DFT results

Crystal; Space group; Case; Method; Remark; Result; measured
Ni₂Si₃; P6₃/mmc; -; HSE06 hybrid DFT; doubtful: it includes the strain energy of another functional's geometry; formation energy -0.40 eV per atom; -
VCdAg₂Te₄; I-42m; -; PET-OMat-S (machine-learned potential); -; "elastic constant C44 11.87 GPa; Poisson's ratio (Hill average) 0.395; longitudinal speed of sound in a polycrystal 3.011 km/s; transverse speed of sound in a polycrystal 1.254 km/s; elastic Debye temperature 132.4 K"; -
PbCd4Te2Se3; Cm; -; SCAN; doubtful: it includes the strain energy of another functional's geometry; energy of mixing from PbCd4Te5 and PbCd4Se5 in the Imm2 structure -0.841 meV/atom; -
Ni₂RhTi; I4/mmm; -; r2SCAN meta-GGA; -; "density 8.975 g/cm³; mean distance to the nearest neighbour 2.553 Å; lattice constant a 3.610 Å; lattice constant c 7.612 Å; mean distance from the Ni site to its 12 nearest neighbours 2.600 Å"; -
Zn₃PtBa; I4mm; -; PET-OMAD-S (machine-learned potential); -; formation energy -0.38 eV per atom; -
Ti5VNiPd; Pmm2; +4.5% biaxial strain in the (100) plane; optB88-vdW; -; "density of states within about 0.2 eV of the Fermi level 1.293 states/eV per atom; energy relative to the unstrained cell 44.42 meV/atom; mean in-plane stress, positive in tension 9.220 GPa"; -
VO₂; Fm-3m; lattice fixed to that of CrO₂; r2SCAN meta-GGA; doubtful; lowest optical phonon at the zone centre (negative if imaginary) -60.55 cm⁻¹; -
LaFr₃F₆; I4/m; -; r2SCAN meta-GGA; -; "density 5.756 g/cm³; mean distance to the nearest neighbour 2.549 Å; lattice constant a 7.107 Å; lattice constant c 10.53 Å; mean distance from the La site to its 6 nearest neighbours 2.328 Å"; -
half-Heusler IrTiSb; -; -; DFT (PBEsol); -; "lowest optical phonon at the zone centre (negative if imaginary) 194.6 cm⁻¹; mean electronic relative permittivity 18.02; long-wavelength refractive index (mean over directions) 4.245; birefringence (extraordinary less ordinary index) 0.000"; -
PbB₂Se₄; I422; -; PET-OMAD-S (machine-learned potential); -; volume 21.5 Å³ per atom; -
TlAgS₂; P-4m2; -; r2SCAN meta-GGA; -; "density 6.082 g/cm³; mean distance to the nearest neighbour 2.546 Å; lattice constant a 4.134 Å; lattice constant c 6.012 Å; mean distance from the Tl site to its 4 nearest neighbours 2.575 Å"; -
Ru₂W; P-1; -; r2SCAN+SOC; -; density of states within about 0.2 eV of the Fermi level 0.723 states/eV per atom; -
VPd2Au; P4/mmm; -; r2SCAN+rVV10; -; "density of states within about 0.2 eV of the Fermi level 0.835 states/eV per atom; mean Fermi velocity 4.323 10⁵ m/s"; -
NiIr₃; R-3m; -; DFT (PBEsol); -; volume 13.3 Å³ per atom; -
Al₃InN₂Sb₂; R3m; -; r2SCAN meta-GGA; -; lowest optical phonon at the zone centre (negative if imaginary) 35.56 cm⁻¹; -
InRu₂Nb; Fm-3m; lattice fixed to that of HfRu₂In; PBEsol+DMFT; -; "largest lasting moment of a d shell in the paramagnet 0.000 μB; largest instantaneous moment of a d shell 1.654 μB"; -
Ga₃PdSr₂; P-6m2; -; SevenNet-0 (machine-learned potential); -; formation energy -0.58 eV per atom; -
ordered Hg₀.₅Zn₀.₅Se; Cm; at p = 1 GPa; r2SCAN meta-GGA; -; volume 25.4 Å³ per atom; -
ordered K₀.₅Na₁.₅S; P-4m2; -; r2SCAN meta-GGA; -; formation energy -1.23 eV per atom; -
BiNa₂Cs; Pmmn; -; HSE06 hybrid DFT; -; computed band gap 0.39 eV; -
Al₂BaSiSe₆; P1; (010) in-plane biaxial strain of -1.2%; SCAN; -; computed smallest direct gap 2.905 eV; -
InSb; P4/nmm; -; DFT (PBEsol); -; volume 27.5 Å³ per atom; InSb (F-43m): volume 34.12 Å³/atom (diffraction)
Ta₄Ti₄SiGe₃; Amm2; (100) in-plane biaxial strain of -1.2%; optB88-vdW; -; density of states within about 0.4 eV of the Fermi level 0.611 states/eV per atom; -
HgZn4SeTe4; Cm; +1.5% biaxial strain in the (001) plane, other dimensions held; vdW-DF3-opt2; -; computed smallest direct gap 0.220 eV; -
orthorhombic PbCsBr₃; -; +1.2% [100] uniaxial strain; DFT-LDA; -; volume 34.3 Å³ per atom; unstrained PbCsBr3 (Pnma): volume 39.66 Å³/atom (293 K, diffraction)
ZnZr; Pm-3m; -; WC; -; volume 17.7 Å³ per atom; volume 18.56 Å³/atom (diffraction)
Pd₂YMg; P4/mmm; -; r2SCAN meta-GGA; -; computed band gap 0.00 eV; -
CuInOS; R-3m; -; MACE-MPA-0 (machine-learned potential); -; formation energy -0.82 eV per atom; -
BiSbAlS₄Br; Cm; -; r2SCAN+D3(BJ); -; "shortest distance from Al to its first shell of neighbours 2.374 Å; longest distance from Al to its first shell of neighbours 2.511 Å"; -
AgCaPO₄; I-4; -; MACE-MPA-0 (machine-learned potential); without LO-TO splitting; highest zone-center phonon 942 cm⁻¹; -
GaIn₂Y₆P₃; C2/m; (010) in-plane biaxial strain of -0.5%; HSE06 hybrid DFT; -; computed band gap 0.00 eV; -
Zn₆S₅O; Pm; -; r2SCAN+D4; doubtful: it includes the strain energy of another functional's geometry; formation energy -1.08 eV per atom; -